Calculations on 312 MAX phase Ti3C2Ge with PBEsol yield a density of states within about 0.4 eV of the Fermi energy of 0.305 states/eV per atom.
With PBEsol, we obtain for a nanosheet of ordered Hf0.25Zr0.75S3 an ionization potential of 5.93 eV.
With PET-OMAD-S (machine-learned potential), we obtain for trigonal SnSi2Ge3 (space group P3m1, #156) a single-crystal elastic constant C44 of 30.98 GPa.
With PBE, we obtain for a (11-20)-oriented rhombohedral LuAP surface (space group R3c, #161) (film thickness 10.5 Å) a computed min. direct gap of 3.707 eV.
With PBEsol, we obtain for a (100)-oriented orthorhombic MoNb surface (space group Cmmm, #65) (film thickness 4.8 Å) a work function of 3.75 eV.
With PBEsol, we obtain for Cd at the Ag position (next to 4 Au and 4 Pd) in tetragonal Ag2Au2PdSb (space group P-4m2, #115) (25% Cd doping) a density of states within about 0.4 eV of the Fermi energy of 0.424 states/eV per atom.
Calculations on a nanosheet of 1T-vanadium ditelluride (3-layer) with optB86b-vdW yield a density of states within about 0.2 eV of the Fermi energy of 0.741 states/eV per atom, a spin polarization near the Fermi level of -5.79 % and a max. atomic spin moment ms of 0.544 μ_B.
With r²SCAN, we obtain for a neutral vacancy on the N sublattice (next to 3 Hf and 3 Zr) in monoclinic ordered Hf0.6Zr0.4N (space group C2/m, #12) (supercell size: 30 atoms) a density of states within about 0.4 eV of the Fermi energy of 0.312 states/eV per atom.
In the lab, Sb2SeTe2 (R-3m) shows a band gap of 0.34 eV (296 K, optical transmission). With LDA (VWN), we obtain for rhombohedral Sb2SeTe2 (space group R3m, #160) a computed VBM–CBM gap of 0.38 eV.
With PBEsol, we obtain for rhombohedral AlScInLuO6 (space group R3, #146) a ΘD (elastic) of 499.6 K.
Calculations on orthorhombic ordered Zr0.5Ti0.5Si (space group Pmc21, #26) with LDA yield a density of states within about 0.2 eV of the Fermi energy of 0.289 states/eV per atom.
With PBEsol, we obtain for a (010)-oriented orthorhombic ordered NiSi0.5Ge0.5 surface (space group Pmc21, #26) (film thickness 17.0 Å) a work function of 4.42 eV.
Calculations on trigonal Sn2PdAu (space group P-3m1, #164) with PET-MAD-S 1.6 (machine-learned potential) yield an enthalpy of formation of -0.31 eV per atom.
With PBEsol, we obtain for tetragonal ordered YSc0.5In0.5N2 (space group P4mm, #99) a hole conductivity effective mass (directional harmonic mean) of 0.368 m_e, a GH of 106.9 GPa, an E_Hill of 266.4 GPa, a single-crystal elastic constant C11 of 336.0 GPa and a single-crystal elastic constant C12 of 74.55 GPa.
In the lab, TiSi2 (Fddd) shows a work function of 3.95 eV. With PBEsol, we obtain for a (100)-oriented C54 titanium disilicide surface (film thickness 3.6 Å) a work function of 3.96 eV.
Calculations on Ga at the Si position in tetragonal TaSiAs (space group P4/nmm, #129) (+1% biaxial strain in the (001) plane, 1/8 doping) with PBEsol yield a unit-cell parameter a of 3.516 Å, a length of lattice vector c of 7.833 Å, a doped-site bond distance d_avg, averaged over the 8 nearest neighbours of 2.592 Å and a relative change in mean atomic volume of 0.368 %.
As measured, the (11-20) surface of Re (P63/mmc) has a work function of 5.08 eV (single crystal, (11-20) face, clean surface, field emission). Calculations on a (11-20)-oriented hcp rhenium surface (film thickness 4.1 Å) with PBE yield a work function of 4.49 eV.
Calculations on a neutral vacancy on the Si sublattice (site 2 of 4) in monoclinic CSi4 (space group C2/m, #12) (supercell size: 30 atoms) with PBEsol yield a density of states within about 0.4 eV of the Fermi energy of 0.159 states/eV per atom.
Calculations on a (001)-oriented B33 NiZr surface (film thickness 10.2 Å) with PW91 yield a work function of 3.36 eV.
With PBE, we obtain for a (10-11)-oriented rhombohedral Cu3Ni2 surface (space group R-3m, #166) (film thickness 4.3 Å) a computed VBM–CBM gap of 0.00 eV.
With PBE, we obtain for a (11-20)-oriented hexagonal AlSrGe surface (space group P-6m2, #187) (film thickness 4.3 Å) a surface energy γ of 0.81 J m-2.
Calculations on Cd3HgSeTe3 (space group Cm) with r²SCAN yield a cell volume per atom of 33.7 Å^3/atom.
Calculations on a (11-20)-oriented trigonal ordered Sc0.5In0.5N surface (space group P3m1, #156) (film thickness 7.1 Å) with PW91 (remark: doubtful: it includes the strain energy of another functional's geometry) yield a surface energy γ of 1.42 J m-2.
Calculations on Hg substituting for Al in In2AlAs2Sb (space group P3m1) (1 in 4) with LDA yield a computed ε(lowest unoccupied) − ε(highest occupied) of 0.000 eV.